DFT results

CaZnF5 in C2/c by r²SCAN (remark: without LO-TO splitting) → highest optical phonon frequency at Γ 575 cm-1
CdZn2S2Te in Imm2 by GGA-PBEsol (remark: without LO-TO splitting) → highest optical phonon frequency at Γ 291 cm-1
Cs2SrMgBi2 in P-4m2 by MACE-MPA-0 (machine-learned potential) (remark: without LO-TO splitting) → highest optical phonon frequency at Γ 161 cm-1
Ga2AlP2As in Cm, uniaxial strain ε = -0.8% along [100] by GGA-PBEsol (remark: without LO-TO splitting) → highest optical phonon frequency at Γ 434 cm-1
BN in Fmm2, strained +2.25% in shear between [001] and [100] by rVV10 (remark: without LO-TO splitting) → highest optical phonon frequency at Γ 1340 cm-1; vs measured: unstrained BN (hexagonal layered (h-BN), P63/mmc): highest zone-centre phonon = 1365 cm⁻¹ (powder, Raman spectroscopy)
Ba2CN2F2 in P-3m1 by r²SCAN (remark: without LO-TO splitting) → highest optical phonon frequency at Γ 2114 cm-1
MgSn8 in I4/mmm by PET-OMat-S (machine-learned potential) (remark: without LO-TO splitting) → highest optical phonon frequency at Γ 150 cm-1
SiCl4 in I-42m, lattice parameters set to SiBr4 values by HSE06+D3 (remark: without LO-TO splitting) → highest optical phonon frequency at Γ 600 cm-1
In2Al3As2Sb3 in R3m, -3% biaxial strain in the (0001) plane by HSE (remark: without LO-TO splitting) → highest optical phonon frequency at Γ 373 cm-1
SnPbGe3Si3 in Pm by SevenNet-0 (machine-learned potential) (remark: without LO-TO splitting) → highest optical phonon frequency at Γ 338 cm-1
cubic Laves phase TiCo2, +1% isotropic strain within the (110) plane by MEAM (force field) (remark: without LO-TO splitting) → highest optical phonon frequency at Γ 388 cm-1
ordered Ba0.5Ca0.5Cu2Si2 in Cmmm by r²SCAN (remark: without LO-TO splitting) → highest optical phonon frequency at Γ 354 cm-1